| Crystal | Symmetry | observed | Method | Volume [Å³/atom] |
|---|---|---|---|---|
| HfZrS4 | P2/m | - | PBE+D3(BJ) | 22 |
| GePb$_{2}$SiC$_{3}$Sn | Pmm2, #25 | - | MACE-MPA-0 (machine-learned potential) | 19 |
| In$_{5}$P$_{2}$AsSb$_{2}$ | R3m, #160 | - | MACE-MPA-0 (machine-learned potential) | 31 |
| TaMoGe2Si2 | C2/m | - | DFT (PBEsol) | 15 |
| InAlAsSb | P3m1, #156 | - | DFT-LDA | 28 |
| SnSi$_{2}$Ge | R3m, #160 | - | RPBE | 26 |
| ZnAlCrS$_{4}$ | Imma, #74 | - | DFT (PBE) | 18 |
| BaMg$_{2}$Sb$_{2}$ | P4/nmm, #129 | BaMg2Sb2 (P-3m1): volume 31.92 Å³/atom (diffraction) | DFT (PBEsol) | 29 |
| alpha-Ti | P63/mmc | volume 17.66 Å³/atom (diffraction) | MACE-MPA-0 (machine-learned potential) | 17 |
| PbSi2Ge3 | Imm2 | - | PET-OMat-S (machine-learned potential) | 25 |
| Al$_{6}$SiGe | P$\bar{6}$m2, #187 | - | TPSS | 16 |
| Sn3Si | I-42d | - | GFN1-xTB (tight binding) | 20 |
| HfZrTi$_{2}$O$_{8}$ | P422, #89 | - | DFT (r2SCAN) | 10 |
| L10 FePt | P4/mmm | volume 13.80 Å³/atom (diffraction) | DFT (PBEsol) | 13 |
| ScYAlN$_{3}$ | P3m1, #156 | - | DFT (PBEsol) | 11 |
| Na$_{2}$BrCl | P4/mmm, #123 | - | DFT (PBEsol) | 24 |